{"compound": "Ba2AuN (barium gold nitride)", "space_group": "R-3m, #166", "system": "on the lattice of Sr2AuN", "method": "HSE06 hybrid DFT", "calculated smallest direct gap [eV]": 0.925}
{"compound": "Ga4AlN5 (gallium aluminum nitride)", "space_group": "I-4m2, #119", "system": "at 2 GPa", "method": "r2SCAN meta-GGA", "change in volume [%]": -0.982}
{"compound": "ScGaN2", "space_group": "R3m", "method": "optB88-vdW", "volume [Å³ per atom]": 13.1}
{"compound": "TiGeO4", "space_group": "I-4m2, #119", "system": "+1% biaxial strain in the (001) plane", "method": "DFT-LDA", "calculated smallest direct gap [eV]": 2.569}
{"compound": "Ti-Nb-Ni compound TiNbNi", "space_group": "Ima2, #46", "method": "r2SCAN meta-GGA", "formation energy [eV per atom]": -0.24}
{"compound": "KAlSeTe", "space_group": "I212121, #24", "system": "+1.2% uniaxial strain along [010]", "method": "r2SCAN meta-GGA", "volume [Å³ per atom]": 32.8}
{"compound": "ZnAlAsSe", "space_group": "R3m, #160", "method": "PET-OMAD-S (machine-learned potential)", "lowest optical phonon at the zone centre (negative if imaginary) [cm⁻¹]": 60.02}
{"compound": "TaNbBi2", "space_group": "Pmm2", "method": "HISS", "calculated band gap [eV]": 0.00}
{"compound": "TaNbAs2P2", "space_group": "Cm", "method": "SOGGA", "volume [Å³ per atom]": 16.4}
{"compound": "Ti2SnS5Se", "space_group": "P3m1", "method": "optB88-vdW", "formation energy [eV per atom]": -1.11}
{"compound": "Al2PAs", "space_group": "P-4m2, #115", "system": "at 2 GPa", "method": "AM05", "volume [Å³ per atom]": 21.1}
{"compound": "CsAs (cesium arsenide)", "space_group": "Cmcm, #63", "method": "DFT-LDA", "remark": "doubtful: the k-mesh, or the interpolation on it, may be too coarse", "mean Fermi velocity [10⁵ m/s]": 3.498}
{"compound": "Sc3HfZr2P6 (scandium hafnium zirconium phosphide)", "space_group": "C2/m, #12", "method": "DFT (PBEsol)", "density of states within about 0.4 eV of the Fermi level [states/eV per atom]": 0.353}
{"compound": "Cd2Sn2SeTe3", "space_group": "R3m, #160", "method": "MACE-MPA-0 (machine-learned potential)", "elastic constant C44 [GPa]": 12.08, "Poisson's ratio (Hill average)": 0.345, "longitudinal speed of sound in a polycrystal [km/s]": 2.940, "transverse speed of sound in a polycrystal [km/s]": 1.429, "elastic Debye temperature [K]": 154.7}
{"compound": "Ti-Ta-Ru compound TiTa2Ru", "space_group": "Immm, #71", "method": "AM05", "volume [Å³ per atom]": 15.9}
{"compound": "In5AlAs6 (indium aluminum arsenide)", "space_group": "P3m1, #156", "system": "-2.25% uniaxial strain along [1-100]", "method": "r2SCAN+SOC", "calculated band gap [eV]": 0.26}
{"compound": "rhombohedral Sb", "system": "+1% biaxial strain in the (11-20) plane", "method": "HSE12", "remark": "without LO-TO splitting", "highest zone-center phonon frequency [cm⁻¹]": 174, "experimental value": "unstrained Sb (R-3m): highest zone-centre phonon = 155.8 cm⁻¹ (single crystal, 7 K, femtosecond pump-probe reflectivity)"}
{"compound": "L12 TiAl3", "system": "+3% shear strain between [110] and [001]", "method": "EAM (force field)", "energy relative to the unstrained cell [meV/atom]": 3.387, "shear stress [GPa]": 2.173}
{"compound": "Pb4SSe3", "space_group": "Pmmm, #47", "method": "M05", "calculated smallest direct gap [eV]": 1.476}
{"compound": "LaIn2BiS4 (lanthanum indium bismuth sulfide)", "space_group": "P2/m, #10", "method": "r2SCAN meta-GGA", "mean electron effective mass [electron masses]": 0.21}
{"compound": "Cu3Au-type MnNi3", "system": "-1% uniaxial strain along [001]", "method": "r2SCAN meta-GGA", "remark": "without LO-TO splitting", "highest zone-center phonon frequency [cm⁻¹]": 303}
{"compound": "NaAlO2 (sodium aluminum oxide)", "space_group": "I-42d, #122", "method": "MACE-MPA-0+D3(BJ) (machine-learned potential)", "remark": "without LO-TO splitting", "highest zone-center phonon frequency [cm⁻¹]": 797}
{"compound": "SnPtS2TeSe", "space_group": "C2/m, #12", "system": "-1.2% uniaxial strain along [010]", "method": "rVV10", "energy relative to the unstrained cell [meV/atom]": 0.873, "uniaxial stress, positive in tension [GPa]": -1.007}
{"compound": "AgCuBr6 (silver copper bromide)", "space_group": "R-3, #148", "method": "PBEsol+SOC", "density of states within about 0.2 eV of the Fermi level [states/eV per atom]": 1.087}